CdIn<sub>2</sub>GeSbAs<sub>3</sub> (space group #8) / SevenNet-l3i5 (machine-learned potential) / volume per atom 29.6 Å^3/atom
beta-Ga2O3 (space group C2/m), +1.2% biaxial strain in the (100) plane / PBEsol / volume per atom 10.7 Å^3/atom [experiment: unstrained Ga2O3 (C2/m): volume 10.44 Å³/atom (273 K, diffraction)]
CaSr<sub>3</sub>S<sub>4</sub> (calcium strontium sulfide) (space group #123), ε<sub>biax</sub> = +3% in the (100) plane / r²SCAN+D3(BJ)-ATM / volume per atom 27.3 Å^3/atom
Hg5BeSe2Te4 (space group P3m1) / MACE-MPA-0 (machine-learned potential) / volume per atom 32.5 Å^3/atom
C11b Ti<sub>2</sub>Pd, ε<sub>biax</sub> = -4.5% in the (100) plane / PET-OMat-S (machine-learned potential) / volume per atom 15.6 Å^3/atom [experiment: unstrained Ti2Pd (I4/mmm): volume 16.00 Å³/atom (diffraction)]
MgAuZn<sub>2</sub>Se<sub>4</sub> (magnesium gold zinc selenide) (space group #121) / PBEsol / volume per atom 23.8 Å^3/atom
Au3AlGa2Se6 (space group C2/m) / r²SCAN / volume per atom 23.5 Å^3/atom
B4 MgSe / MACE-MPA-0 (machine-learned potential) / volume per atom 27.1 Å^3/atom
alpha-B (space group R-3m) / MACE-MPA-0 (machine-learned potential) / volume per atom 7.2 Å^3/atom [experiment: volume 7.32 Å³/atom (diffraction)]
Ti<sub>4</sub>GaN<sub>2</sub>S (space group #187) / MACE-MPA-0 (machine-learned potential) / volume per atom 12.6 Å^3/atom
In<sub>3</sub>GaSb<sub>4</sub> (indium gallium antimonide) (space group #6) / r²SCAN / volume per atom 33.6 Å^3/atom
Ag-Cd-Sn compound AgCdSn (space group #107) / r²SCAN / volume per atom 21.9 Å^3/atom
AlGa<sub>3</sub>P<sub>2</sub>N<sub>2</sub> (space group #139) / PBEsol / volume per atom 13.0 Å^3/atom
Sr<sub>2</sub>PtO<sub>4</sub> (strontium platinum oxide) (space group #65) / SG4 / volume per atom 16.7 Å^3/atom
Nb-V-Mo compound Nb<sub>5</sub>VMo<sub>2</sub> (space group #5), uniaxially strained by -1.5% along [100] / PBEsol / volume per atom 16.3 Å^3/atom
Ir-Ag compound Ir<sub>2</sub>Ag<sub>3</sub> (space group #166) / r²SCAN+rVV10 / volume per atom 15.5 Å^3/atom
Sr<sub>2</sub>TeBr<sub>2</sub> (space group #166), uniaxially strained by +1.5% along [0001] / r²SCAN+D3(BJ) / volume per atom 37.3 Å^3/atom
Sn<sub>4</sub>SSe<sub>2</sub>Te (space group #25) / optB86b-vdW / volume per atom 27.9 Å^3/atom
B<sub>3</sub>N<sub>2</sub>P (space group #156) / r²SCAN / volume per atom 7.7 Å^3/atom
Na-Mg-La compound NaMgLa<sub>2</sub> (space group #25) / LDA / volume per atom 29.3 Å^3/atom
Lu-Pd-Ag compound Lu<sub>2</sub>PdAg (space group #123) / PET-OMat-S (machine-learned potential) / volume per atom 21.5 Å^3/atom
GeSi<sub>3</sub> (space group #156), ε<sub>biax</sub> = -1.2% in the (0001) plane / PET-OMAD-S (machine-learned potential) / volume per atom 20.2 Å^3/atom
Na3Ag2AuF6 (space group C2/m) / AM05 / volume per atom 15.5 Å^3/atom
Mo-Ta-Nb-Al compound MoTaNbAl<sub>9</sub> (space group #42) / GAM / volume per atom 15.2 Å^3/atom